Calculated properties

HSEsol predicts that a (0001) slab of β-silicon nitride [P6₃/m, hexagonal] (4.4 Å film) has a calculated smallest direct gap of 2.553 eV. In experiments on bulk Si3N4 (c (cubic), Fd-3m), the band gap is 4.8 eV.

PBE+D3(BJ) predicts that a nanosheet of monoclinic H₄MgCdO₄ [C2/m, monoclinic] (2 layers) has a calculated smallest direct gap of 2.532 eV.

DFT-HSE06 gives a (112̄0) slab of trigonal PbAs₂O₆ [P3̄1m, trigonal] (10.0 Å film) a calculated smallest direct gap of 4.228 eV.

DFT-HSE06 predicts that the (100) surface of In3PAs2 [Imm2] (4.3 Å film) has a calculated smallest direct gap of 2.331 eV. Measurements on bulk In3PAs2 (alloy, F-43m) find a band gap of 0.7 eV (0 K, transmission edge and photoluminescence).

DFT-r2SCAN predicts that tetragonal LiGaO₂ (lithium gallate) [I4₁/amd, tetragonal] has a calculated smallest direct gap of 4.464 eV. When LiGaO2 (Pna21) is measured, the band gap is 5.2 eV.

HSE06@PBE predicts that the (11-20) surface of Li2TaNbO6 [R-3] (10.4 Å film) has a calculated smallest direct gap of 5.141 eV.

RPBE predicts that a slab cut parallel to the (100) plane of BaHCl (barium hydride chloride) (about 9 Å thick, with Pb for the outermost Ba) has a calculated smallest direct gap of 2.473 eV.

DFT-r2SCAN gives orthorhombic KAuS [Cmcm, orthorhombic] a calculated smallest direct gap of 2.640 eV.